Calculated properties

LiCe3Se4 (space group Pm-3m, cubic)
functional: r2SCAN+rVV10
volume: 26.4 Å³ per atom

KSmSe2 (space group R-3m, rhombohedral)
functional: r2SCAN+rVV10
remark: 4f levels left out
calculated least direct gap: 2.83 eV

Ca16HfV15O48 (space group P-1, triclinic)
functional: r2SCAN+U
density: 4.48 g/cm³
energy above competing phases: 7 meV/atom

one-dimensional long-period superstructure PdCu3 (space group P4/mmm, tetragonal)
functional: r²SCAN
bulk modulus: 169 GPa

Ca15SnGe16O48(110) surface (space group Cm, monoclinic)
functional: r²SCAN
surface energy: 1.15 J/m²

zircon-type HoVO4
functional: r²SCAN
bulk modulus: 148 GPa
measured: bulk modulus = 143 GPa (powder, high-pressure X-ray diffraction in argon)

Rb2CeO3 (space group C2/m, monoclinic)
functional: r²SCAN
volume: 19.2 Å³ per atom

SrCu2Zn3 (space group P6/mmm, hexagonal)
functional: r²SCAN
spin polarisation of the current, negative for the minority spin: 0.00 %
lowest plasma frequency of any direction: 5.87 eV
highest plasma frequency of any direction: 8.12 eV
resistivity times mean free path: 9.6 10⁻¹⁶ Ω m²
resistivity times mean free path, along the best axis: 6.9 10⁻¹⁶ Ω m²
resistivity times mean free path, along the worst axis: 11.9 10⁻¹⁶ Ω m²